DFT results

Formula & Space group & System & Functional & Remark & net spin moment [Bohr magnetons per atom] & experiment \\
\hline
C3 Mn2 Ti5 & R$\bar{3}$m, #166 & - & PBE & - & 0.00 & - \\
NiAs-type CrTe & P6$_{3}$/mmc, #194 & strained +0.75% in shear between [11$\bar{2}$0] and [0001] & LDA & - & 1.67 & unstrained CrTe (hexagonal pyrrhotite structure, P63/mmc): saturation moment per atom = 1.2 μB (0 K) \\
WV3O8 & Cmmm & - & r²SCAN & - & 0.42 & - \\
TiMoCu & F-43m & - & PBEsol & - & 0.78 & - \\
Cr1 O5 Sr2 V1 & Ima2, #46 & - & PBE+U & - & 0.56 & - \\
I1 Mg1 P1 V1 & P4/mmm, #123 & - & revPBE & - & 0.00 & - \\
Li4CrMnO6 & C2/c & - & PBE+U & - & 0.42 & - \\
Li2Fe3TeO8 & P63mc & at 4.5 GPa & r²SCAN & - & 1.00 & - \\
Fe1 Li2 N6 Os1 & R$\bar{3}$, #148 & at a pressure of 8 GPa & PBE & - & 0.02 & - \\
gupeiite (Fe$_{3}$Si) & - & - & WC & - & 1.21 & saturation moment per atom = 1.2 μB (saturation magnetization) \\
Nb2CoCu & P4/mmm & - & r²SCAN & - & 0.48 & - \\
Ba2 F2 Fe1 Ga1 O4 & I4/mmm, #139 & - & PBE & - & 0.43 & - \\
Fe1 Mn1 Ni2 & Pmmm, #47 & -2% isotropic strain within the (001) plane & LDA (VWN) & - & 0.00 & - \\
L10 FePt & P4/mmm & -0.5% biaxial strain in the (001) plane & PBE & - & 1.63 & unstrained FePt (P4/mmm): net moment = 1.7 μB/atom \\
Hf1 Mo2 O8 Ti1 & P2/m, #10 & - & r2SCAN+D3(BJ) & - & 0.33 & - \\
rutile MnF2 & P42/mnm & - & LDA+U & not the ground state & 1.67 & - \\
CeAsO & P4/nmm & - & PBE & - & 0.21 & - \\
maricite NaMnPO$_{4}$ & Pnma, #62 & -1.5% isotropic strain within the (100) plane & r²SCAN & not the ground state & 0.71 & - \\
O6 Pb1 Ru2 Sr1 & I$\bar{4}$2m, #121 & - & LDA & - & 0.24 & - \\
Ni3 Y1 & Pm$\bar{3}$m, #221 & - & r²SCAN & - & 0.10 & Ni3 Y1 (R-3m): saturation moment per atom = 0.03 μB (magnetic measurement) \\
O8 Ti1 V3 & P2/m, #10 & - & vdW-DF-C09 & - & 0.25 & - \\
TiVO4 & Cm & +2% uniaxial strain along [010] & PBE & - & 0.17 & - \\
alpha-Fe$_{2}$O$_{3}$ & - & ferromagnetic & LAK & - & 2.00 & Fe2O3 (α (hematite), R-3c): saturation moment per atom = 0.002 μB (in a saturating field, along perpendicular to [111], weak ferromagnetic moment of canted antiferromagnet) \\
Cr3 O8 Sr2 & C2/m, #12 & - & r²SCAN & - & 0.46 & - \\